Calculated properties

formula & space group & system & theory & remark & result & observed \\
\hline
Ba5Pt2In & Fmmm & neutral In vacancy, 32-atom cell & r²SCAN+rVV10 & - & density of states within about 0.4 eV of the Fermi level 0.775 states/eV per atom & - \\
orthorhombic Li3AgO4 & Pmmm & - & optB88-vdW+U & - & density of states within about 0.4 eV of the Fermi level 0.213 states/eV per atom & - \\
hexagonal TiMoAlN & P6_3mc & Sb_Mo center, 1 in every 8 substituted & HSEsol & - & density of states within about 0.4 eV of the Fermi level 0.421 states/eV per atom & - \\
monoclinic Ti5Nb5Si6 & Cm & neutral V_Si center (site 1 of 4), 48 atoms per supercell & hybrid DFT (HSE06) & - & density of states within about 0.4 eV of the Fermi level 0.563 states/eV per atom & - \\
La5Si3O & P63/mcm & F substituting for O, 1 in 4 & DFT (r2SCAN) & - & density of states within about 0.4 eV of the Fermi level 0.577 states/eV per atom & - \\
rhombohedral CaScAu4Al2 & R-3m & neutral V_Au center (10-fold site), 32 atoms per supercell & DFT (r2SCAN) & - & density of states within about 0.4 eV of the Fermi level 0.390 states/eV per atom & - \\
hexagonal YOs3B2 & P6/mmm & neutral Os_Y center, 36 atoms per supercell & hybrid DFT (HSE06) & - & density of states within about 0.4 eV of the Fermi level 0.419 states/eV per atom & - \\
Sr2Au4Ga3Al & P-4m2 & neutral Ga interstitial, 30-atom cell & LDA (VWN) & - & density of states within about 0.4 eV of the Fermi level 0.409 states/eV per atom & - \\
B2 PdAl & - & Ga_Pd center, Ga doping level: 25% & MS-B86bl & - & density of states within about 0.4 eV of the Fermi level 0.267 states/eV per atom & - \\
Ti4SiC2Sb & P-6m2 & neutral Ti-on-Sb antisite, 32-atom cell & r²SCAN+SOC & - & density of states within about 0.4 eV of the Fermi level 0.523 states/eV per atom & - \\
Hf2ZrNi & P4/mmm & - & hybrid DFT (HSE06) & - & density of states within about 0.4 eV of the Fermi level 0.768 states/eV per atom & - \\
WP2 & Cmc21 & - & OFR2 & - & density of states within about 0.4 eV of the Fermi level 0.181 states/eV per atom & - \\
orthorhombic Ga4NP2Sb & Pmm2 & - & DFT (LDA) & - & density of states within about 0.4 eV of the Fermi level 0.154 states/eV per atom & - \\
hexagonal Ba4CaAl5Sn & P-6m2 & Pb_Sn center, 1 in every 4 substituted & DFT (PBEsol) & doubtful & density of states within about 0.4 eV of the Fermi level 0.390 states/eV per atom & - \\
trigonal Sr3TiAl2O9 & P-3m1 & In_Al center, 1 in every 6 substituted & DFT (PBEsol) & - & density of states within about 0.4 eV of the Fermi level 0.607 states/eV per atom & - \\
rhombohedral Ti4TaV3C4 & R3m & Mg_Ti center (site 2 of 2), 1 in every 8 substituted & hybrid DFT (HSE06) & - & density of states within about 0.4 eV of the Fermi level 0.490 states/eV per atom & - \\
Nb5Si3 & Fmmm & - & AM05 & - & density of states within about 0.4 eV of the Fermi level 0.425 states/eV per atom & - \\
YUO4 & I41/amd & W substituting for U, 1 in 4 & PBEsol+SOC & doubtful & density of states within about 0.4 eV of the Fermi level 0.673 states/eV per atom & - \\
tetragonal HfNi2Cu & I4/mmm & Zr_Hf center, 1 in every 8 substituted & hybrid DFT (HSE06) & - & density of states within about 0.4 eV of the Fermi level 0.297 states/eV per atom & - \\
Hf4Zr8Nb4CN15 & Cm & - & OFR2 & - & density of states within about 0.4 eV of the Fermi level 0.368 states/eV per atom & - \\
rhombohedral Ca2Ir3Si & R-3m & neutral H_i center, 24 atoms per supercell & hybrid DFT (HSE06) & - & density of states within about 0.4 eV of the Fermi level 0.389 states/eV per atom & - \\
trigonal TaNb2MoCo8 & P3m1 & - & BEEF-vdW & - & density of states within about 0.4 eV of the Fermi level 1.447 states/eV per atom; spin polarisation near the Fermi level -9.85 %; largest spin moment on one atom 0.989 μB & - \\
rhombohedral Au4InP10 & R3m & neutral N_i center, 30 atoms per supercell & r²SCAN-L & - & density of states within about 0.4 eV of the Fermi level 0.239 states/eV per atom & - \\
orthorhombic Cu3SbTe4 & Fmm2 & - & GAM & - & density of states within about 0.4 eV of the Fermi level 0.393 states/eV per atom & - \\
D019 WIr3 & P63/mmc & - & rev-vdW-DF2 & - & density of states within about 0.4 eV of the Fermi level 0.560 states/eV per atom & - \\
D019 Ti3In & P63/mmc & Au substituting for In, 1 in 6 & TM & - & density of states within about 0.4 eV of the Fermi level 1.293 states/eV per atom & - \\
hcp Cd & - & neutral C_i center, 36 atoms per supercell & DFT (LDA) & - & density of states within about 0.4 eV of the Fermi level 0.319 states/eV per atom & - \\
Sn6Ge5Si & P3m1 & neutral Sn vacancy (site 6 of 6), 36-atom cell & DFT (PBEsol) & - & density of states within about 0.4 eV of the Fermi level 0.216 states/eV per atom & - \\
TiNb2Mo5 & I4/mmm & - & WC & - & density of states within about 0.4 eV of the Fermi level 0.787 states/eV per atom & - \\
cubic Mn3Pt & Pm-3m & - & OFR2 & - & density of states within about 0.4 eV of the Fermi level 1.120 states/eV per atom; spin polarisation near the Fermi level 13.15 %; largest spin moment on one atom 0.885 μB & ordered moment = 3 μB (for Mn, give or take 0.3, at 77 K, by neutron diffraction, on a powder) \\
rhombohedral Ti2NAs & R3m & neutral V_Ti center (site 1 of 2), 28 atoms per supercell & SG4 & - & density of states within about 0.4 eV of the Fermi level 0.469 states/eV per atom & - \\
Ru3PdAl4 & Pmmm & neutral Al vacancy (next to 6 Al, 2 Pd and 6 Ru), 32-atom cell & hybrid DFT (HSE06) & - & density of states within about 0.4 eV of the Fermi level 0.405 states/eV per atom & - \\